Computed values

DFT-PBE predicts that Li2NbO6Ta in R-3, No. 148 (uniaxial strain ∥ [11-20]: -3%) has a volume of 11 Å³/atom.

DFT-PBE gives GaInPSb in P3m1, No. 156 ((0001) biaxial strain, ε = -1.2%) a volume of 28 Å³/atom.

HSE06@PBE gives YF3 in Pnma (+4.5% biaxial strain in the (001) plane) a calculated band gap of 9.9 eV.

DFT-PBE gives antiperovskite InNSc3 in Pm-3m, No. 221 ((001) biaxial strain, ε = -1.5%) (remark: without LO-TO splitting) a highest zone-center phonon of 494 cm-1.

DFT (LDA) predicts that LaP2Pd2 in I4/mmm, No. 139 (remark: doubtful: it includes the strain energy of another functional's geometry) has a formation energy of -1.1 eV/atom.

DFT-PBEsol gives CoO2SrTe in P4/mmm, No. 123 (remark: doubtful: the average over energy may be far from the value at the Fermi level itself, and can even change the other way) a density of states within about 0.4 eV of the Fermi level of 0.894 states/eV per atom.

DFT-PBE gives KBa4Sb3O in I4/mcm a lattice constant a of 8.926 Å, a lattice constant c of 16.76 Å, a density of 4.823 g/cm³ and a mean distance to the nearest neighbour of 2.883 Å. In experiments on it, a = 8.824, c = 16.594 Å.

PET-MAD-S 1.6+D3(BJ) (machine-learned potential) predicts that cubic perovskite barium zirconium oxide ((001) biaxial strain, ε = +1.5%) has an energy relative to the unstrained cell of 7.055 meV/atom and a mean in-plane stress, positive in tension of 4.950 GPa.

PET-OMAD-S (machine-learned potential) gives CGe7 in Pmn21, No. 31 a shear modulus (Hill average) of 43.00 GPa, a Young's modulus (Hill average) of 108.9 GPa, a Poisson's ratio (Hill average) of 0.266, a Vickers hardness (empirical estimate) of 6.492 GPa, a longitudinal speed of sound in a polycrystal of 4.964 km/s and a transverse speed of sound in a polycrystal of 2.801 km/s.

SevenNet-0 (machine-learned potential) gives Cd2PbSeTe2 in Imm2, No. 44 a lowest optical phonon at the zone centre (negative if imaginary) of 27.92 cm⁻¹.

DFT (LDA) gives CuSn4 in Ccce, No. 68 ((001) biaxial strain, ε = +2%) (remark: doubtful) a density of states within about 0.2 eV of the Fermi level of 0.410 states/eV per atom.

DFT-PBEsol predicts that Al6AsSb5 in Pm has a hole mass (harmonic mean over directions) of 0.178 m_e.